Crystal  Symmetry  System  Method  Remark  Result  expt.
neodymium scandate (NdScO₃)  Pnma, orthorhombic  -  DFT (r2SCAN)  -  shear modulus 88 GPa; Young's modulus 227 GPa  -
AgAlTe₄Zn₂  I4̄2m, tetragonal  -  r²SCAN+rVV10  -  lattice thermal conductivity along a at 300 K by the Boltzmann equation in r2SCAN 4.65 W/(m K); lattice thermal conductivity along b at 300 K by the Boltzmann equation in r2SCAN 4.65 W/(m K); lattice thermal conductivity along c at 300 K by the Boltzmann equation in r2SCAN 4.22 W/(m K); free path beyond which half of the heat is carried at 300 K by the Boltzmann equation in r2SCAN 143.0 nm; mean lattice thermal conductivity with one isotope of each element at 300 K by the Boltzmann equation in r2SCAN 4.56 W/(m K); share of the heat-carrying phonons' scattering that is by four-phonon collisions at 300 K by the Boltzmann equation in r2SCAN 21.6 %  -
Ag3BO3  R-3c  -  DFT (r2SCAN)  -  volume 14 Å³/atom  volume 13.59 Å³/atom (diffraction)
LiS₂Y  R3̄m, rhombohedral  -  G0W0@r²SCAN, before the exciton  -  calculated band gap by G0W0, before the exciton 3.58 eV  -
BeRh₂Ti  Fm3̄m, cubic  -  phonons alone in r²SCAN, at 300 K  -  mean free path of electrons at 300 K in r2SCAN, with any correction for spin-orbit coupling 57.7 nm; phonon-limited resistivity at 300 K in r2SCAN, with any correction for spin-orbit coupling 10.22 μΩ cm  -
O₆Sn₂Ti  P4₂/mnm, tetragonal  -  Boltzmann equation in the hybrid HSE06  -  share of the lattice thermal conductivity that is tunnelling between modes at 300 K by the Boltzmann equation in HSE06 3.00 %; ratio of the lattice thermal conductivity in HSE06 at 300 K in the best direction to that in the worst 1.22; lattice thermal conductivity in HSE06 at 300 K in the worst direction 17.16 W/(m K); mean width of the phonons, as a share of their frequency, in HSE06 at 300 K 1.5 %; mean lattice thermal conductivity at 300 K by the Boltzmann equation in HSE06 18.42 W/(m K)  -
Ag₂CdSSe₃Sn (010) surface  Cm, monoclinic  -  r²SCAN+rVV10  perhaps lowered by a distortion  surface energy 0.5 J/m2  -
stannite Cu2ZnGeS4  I-42m  -  DFT (r2SCAN)  -  lattice thermal conductivity along a at 300 K by the Boltzmann equation in r2SCAN 9.61 W/(m K); lattice thermal conductivity along b at 300 K by the Boltzmann equation in r2SCAN 9.61 W/(m K); lattice thermal conductivity along c at 300 K by the Boltzmann equation in r2SCAN 8.39 W/(m K); free path beyond which half of the heat is carried at 300 K by the Boltzmann equation in r2SCAN 168.4 nm; mean lattice thermal conductivity with one isotope of each element at 300 K by the Boltzmann equation in r2SCAN 9.31 W/(m K); share of the heat-carrying phonons' scattering that is by four-phonon collisions at 300 K by the Boltzmann equation in r2SCAN 15.0 %  -
As₃Cd₂Ge₂P (101) surface  C2, monoclinic  -  DFT (r2SCAN)  -  surface energy 0.6 J/m2  -
Ca₃Ga₂O₁₂Pb₂Si  I4₁/acd, tetragonal  -  hybrid DFT (HSE06)  -  calculated least direct gap 3.34 eV; density 5.84 g/cm³; energy above competing phases -24 meV/atom  -
Ga₂SrTe₄  Cccm, orthorhombic  -  G0W0@HSE06 with spin-orbit coupling  -  inversion energy by G0W0 (negative if inverted) 2.11 eV; margin of the class by G0W0 2.11 eV  -
BaLa₂O₅Zn  I4/mcm, tetragonal  -  hybrid DFT (HSE06)  -  electronic permittivity 4.16; lowest optical vibration at Γ 62 cm⁻¹; highest vibration at Γ, with the longitudinal shift 636 cm⁻¹  -
ordered Mg₀.₂₅Cd₀.₇₅Te (100) surface  Amm2, orthorhombic  -  r²SCAN+rVV10  -  surface energy 0.4 J/m2  -
calcium metagermanate wollastonite  -  -  HSE06, on the structure from r²SCAN  -  electronic permittivity in HSE06 2.84  -
FO₇Ta₃  Cmm2, orthorhombic  temperature: 300  DFT (r2SCAN)  -  lattice thermal conductivity in its best direction at 300 K by the Boltzmann equation in r2SCAN 12.73 W/(m K); mean lattice thermal conductivity with one isotope of each element at 300 K by the Boltzmann equation in r2SCAN 8.09 W/(m K); share of the heat-carrying phonons' scattering that is by four-phonon collisions at 300 K by the Boltzmann equation in r2SCAN 16.5 %; free path beyond which half of the heat is carried at 300 K by the Boltzmann equation in r2SCAN 13.7 nm; lattice thermal conductivity along a at 300 K by the Boltzmann equation in r2SCAN 5.79 W/(m K); lattice thermal conductivity along b at 300 K by the Boltzmann equation in r2SCAN 5.73 W/(m K)  -
CrO₅P  P4/n, tetragonal  -  r²SCAN+rVV10  -  density 3.55 g/cm³; energy above competing phases -18 meV/atom; cohesive energy 5.22 eV/atom  -